{"formula": "H₄FeMnO₄", "sg": "P2/m", "xc": "r2SCAN+rVV10", "remark": "not the ground state", "calculated bandgap energy [eV]": 0.52}
{"formula": "ordered Mg₀.₇₅Zn₀.₂₅O", "sg": "R3̄m", "case": "+0.5% uniaxial strain along [11-20]", "xc": "r2SCANh", "calculated bandgap energy [eV]": 4.72}
{"formula": "SnPbO3", "sg": "Amm2", "case": "-2.4% biaxial strain in the (001) plane", "xc": "GGA-PBEsol", "calculated bandgap energy [eV]": 1.32, "measured": "unstrained SnPbO3 (Fd-3m): band gap = 2.8 eV (powder, UV-vis diffuse reflectance)"}
{"formula": "Ba2BiTaO6", "sg": "Pmm2", "case": "+3% biaxial strain in the (100) plane", "xc": "HSE06@PBE", "calculated bandgap energy [eV]": 3.10, "measured": "Ba2BiTaO6 (R-3): band gap = 3.2 eV (film, 40 nm, optical absorption)"}
{"formula": "GaAl3N4", "sg": "P-4m2", "case": "-1.2% biaxial strain in the (110) plane", "xc": "r²SCAN", "calculated bandgap energy [eV]": 3.75, "measured": "Al0.75Ga0.25N (alloy, wurtzite, P63mc): band gap = 5.25 eV (film, 300 K, deep-UV photoluminescence)"}
{"formula": "α-cristobalite SiO2", "sg": "P41212", "xc": "r²SCAN", "calculated bandgap energy [eV]": 6.33, "measured": "SiO2 (phase not stated): band gap = 9.0 eV (300 K)"}
{"formula": "ordered Sn₀.₅Ge₀.₅", "sg": "Pmma", "xc": "PBE+D3(BJ)", "calculated bandgap energy [eV]": 0.00}
{"formula": "ordered GaP₀.₂As₀.₈", "sg": "R3m", "case": "+2% biaxial strain in the (0001) plane", "xc": "GGA-PBE", "remark": "doubtful: the gap is so narrow that the bands may be crossed or inverted", "calculated bandgap energy [eV]": 0.13, "measured": "unstrained GaP0.2As0.8 (alloy, F-43m): band gap = 1.62 eV (300 K)"}
{"formula": "VPtTe₄", "sg": "P2/m", "case": "+2% biaxial strain in the (001) plane, other dimensions held", "xc": "DFT-LDA", "calculated bandgap energy [eV]": 0.00}
{"formula": "In₃Ga₂BN₆", "sg": "P3m1", "xc": "HSE06@PBE", "calculated bandgap energy [eV]": 1.12}
{"formula": "CoAgSi2", "sg": "Pmn21", "case": "on the lattice of CoCuSi2", "xc": "revTPSS", "calculated bandgap energy [eV]": 0.00}
{"formula": "tetragonal hafnium oxide", "case": "+1.5% biaxial strain in the (001) plane, other dimensions held", "xc": "HSE06@PBE", "calculated bandgap energy [eV]": 6.34, "measured": "HfO2 (phase not stated): band gap = 6.0 eV (gate oxide)"}